{"formula": "zirconium diphosphide", "sg": "P6/mmm", "xc": "PBE", "resistivity times mean free path, ρλ (along c) [10⁻¹⁶ Ω m²]": 9.720}
{"formula": "A-type lutetium(III) oxide", "sg": "P-3m1", "xc": "PBEsol", "volume [Å³/atom]": 12.6, "measured": "Lu2O3 (I213): volume = 13.94 Å³/atom (diffraction)"}
{"formula": "MoWSe2Te2", "sg": "P-6m2", "xc": "PBE+D3(BJ)", "bulk modulus [GPa]": 53}
{"formula": "Ta3Mg2NaO10", "sg": "P4/mmm", "xc": "r2SCAN", "formation energy [eV/atom]": -2.71}
{"formula": "H2NiO2", "sg": "P3m1", "xc": "rev-vdW-DF2", "remark": "not the ground state", "largest spin moment on one atom [μB]": 1.545, "energy relative to the P-3m1 structure [meV/atom]": 229.4, "measured": "H2NiO2 (beta, brucite type, P-3m1): ordered moment = 2 μB (powder, for Ni, neutron diffraction)"}
{"formula": "NdOCl", "sg": "Cmme", "case": "-2% uniaxial strain along [100]", "xc": "PBE", "largest spin moment on one atom [μB]": 2.826, "energy relative to the unstrained cell [meV/atom]": 2.860, "uniaxial stress, positive in tension [GPa]": -2.380}
{"formula": "beta-InSe", "sg": "P63/mmc", "case": "+0.5% biaxial strain in the (0001) plane", "xc": "PBE+D3(BJ)", "energy relative to the unstrained cell [meV/atom]": 0.256, "mean in-plane stress, positive in tension [GPa]": 0.361}
{"formula": "indium monoantimonide-IV", "sg": "Cmcm", "case": "uniaxial strain ∥ [001]: +1.6%", "xc": "PBE", "computed band gap [eV]": 0.00, "measured": "unstrained InSb (F-43m): band gap = 0.17 eV (298 K, direct)"}
{"formula": "Al2Th", "sg": "P6/mmm", "xc": "PBEsol", "remark": "without LO-TO splitting", "highest zone-center phonon [cm-1]": 396}
{"formula": "CuCoGeSi", "sg": "Pmc2_1", "case": "uniaxial strain ∥ [010]: +1.2%", "xc": "PET-OMat-S (machine-learned potential)", "volume [Å³/atom]": 13.4}
{"formula": "ordered Mg0.25Zn0.75Te", "sg": "P3m1", "xc": "optB88-vdW", "volume [Å³/atom]": 31.2}
{"formula": "SnPt2S6", "sg": "P-3m1", "xc": "PET-OMat-S+D3(BJ) (machine-learned potential)", "bulk modulus [GPa]": 50}